First-principles data

Within PET-OMat-S (machine-learned potential), ZnMgTe<sub>2</sub> [#156] (remark: without LO-TO splitting) is found to have an ω<sub>max</sub>(Γ) of 251 cm-1.
Within DFT (PBE), ZnCa<sub>2</sub>N<sub>2</sub> [#139] (remark: without LO-TO splitting) is found to have an ω<sub>max</sub>(Γ) of 666 cm-1.
Mg2SiO4 [Fd-3m] (at 2.5 GPa) was studied in DFT (PBEsol) (remark: without LO-TO splitting), where its ω<sub>max</sub>(Γ) equals 822 cm-1. When Mg2SiO4 (Fd-3m) at ambient pressure is measured, the highest zone-centre phonon is 834 cm⁻¹ (Raman).
monoclinic gallium(III) sulfide was studied in DFT (PBEsol) (remark: without LO-TO splitting), where its ω<sub>max</sub>(Γ) equals 392 cm-1. In experiments on Ga2S3 (Cc), the highest zone-centre phonon is 407 cm⁻¹ (powder, Raman scattering).
nickel monoaluminide (NiAl) [#187] (cell parameters taken from AgAl) was studied in DFT (PBEsol) (remark: without LO-TO splitting), where its ω<sub>max</sub>(Γ) equals 126 cm-1.
3C-silicon carbide (pressurized to 15 GPa) was studied in AM05 (remark: without LO-TO splitting), where its ω<sub>max</sub>(Γ) equals 844 cm-1. Experiment gives SiC (3C (zinc blende), F-43m) at ambient pressure a highest zone-centre phonon of 797.5 cm⁻¹ (292 K, FTIR reflectance).
Within DFT (PBEsol), TiNiSi [F-43m] (remark: without LO-TO splitting) is found to have an ω<sub>max</sub>(Γ) of 344 cm-1.
Within DFT (PBEsol), VHfB<sub>2</sub> [#123] (remark: without LO-TO splitting) is found to have an ω<sub>max</sub>(Γ) of 730 cm-1.
NbRu2Al [Fm-3m] (at 6 GPa) was studied in PET-OMAD-S (machine-learned potential) (remark: without LO-TO splitting), where its ω<sub>max</sub>(Γ) equals 319 cm-1.
Within DFT (PBEsol), K2PtCl6-type rubidium hexachlorotitanate (remark: without LO-TO splitting) is found to have an ω<sub>max</sub>(Γ) of 332 cm-1.
Within DFT (PBEsol), L11 CuPt ([0001] axis strained uniaxially by +4.5%) (remark: without LO-TO splitting) is found to have an ω<sub>max</sub>(Γ) of 208 cm-1.
TaTi<sub>2</sub>ZrN<sub>4</sub> [#99] was studied in r2SCAN meta-GGA (remark: without LO-TO splitting), where its ω<sub>max</sub>(Γ) equals 616 cm-1.
Within PET-MAD-S 1.6 (machine-learned potential), ZrSiC2 [P3m1] (remark: without LO-TO splitting) is found to have an ω<sub>max</sub>(Γ) of 803 cm-1.
Within PET-OMAD-S (machine-learned potential), CrB-type calcium monosilicide (+1.6% (001) biaxial strain) (remark: without LO-TO splitting) is found to have an ω<sub>max</sub>(Γ) of 382 cm-1. Measurements on CaSi (Cmcm) find a highest zone-centre phonon of 355.9 cm⁻¹ (film, micro-Raman at room temperature).
Cu<sub>2</sub>BeS<sub>2</sub> [#139] was studied in PET-OMat-S (machine-learned potential) (remark: without LO-TO splitting), where its ω<sub>max</sub>(Γ) equals 297 cm-1.
Within DFT (PBEsol), famatinite-type AlGa<sub>3</sub>As<sub>4</sub> (remark: without LO-TO splitting) is found to have an ω<sub>max</sub>(Γ) of 355 cm-1.